Simulation summary

compound & symmetry & system & theory & remark & top zone-centre optical mode [cm⁻¹] & expt. \\
\hline
HfTaNbSi3 & No. 107 & - & SevenNet-l3i5 (machine-learned potential) & without LO-TO splitting & 424 & - \\
Sb2WSe6 & No. 41 & - & PET-OMAD-S (machine-learned potential) & without LO-TO splitting & 301 & - \\
CuP2 & No. 14 & ε_[010] = +1.6%, uniaxial & DFT (PBEsol) & without LO-TO splitting & 484 & CuP2 (monoclinic, P21/c): highest zone-centre phonon = 496 cm⁻¹ (film, 300 K, Raman) \\
Pb2SeTe & No. 166 & - & r2SCAN meta-GGA & without LO-TO splitting & 124 & - \\
B1 HfC & - & - & r2SCAN meta-GGA & without LO-TO splitting & 419 & - \\
TaIrCo2 & No. 123 & shear strain of +2.25% between the [110] and [001] directions & PET-OMat-S (machine-learned potential) & without LO-TO splitting & 243 & - \\
LiNaClBr & No. 160 & - & DFT (PBEsol) & without LO-TO splitting & 306 & - \\
Sn5Ge4Pb & No. 160 & - & SevenNet-l3i5 (machine-learned potential) & without LO-TO splitting & 223 & - \\
La2FeAlO6 & P4/mmm & - & CHGNet 0.3.0 (machine-learned potential) & without LO-TO splitting & 640 & - \\
Cu2NF & No. 115 & - & SevenNet-l3i5 (machine-learned potential) & without LO-TO splitting & 539 & - \\
ZrNbN2 & No. 187 & ε_[11-20] = +1.5%, uniaxial & DFT (PBE) & without LO-TO splitting & 623 & - \\
B2 CoGa & No. 221 & (001) biaxial strain, ε = -3% & r2SCAN meta-GGA & doubtful: differences from other cells or methods may come from unequal k-meshes, smearings or other settings; without LO-TO splitting & 258 & - \\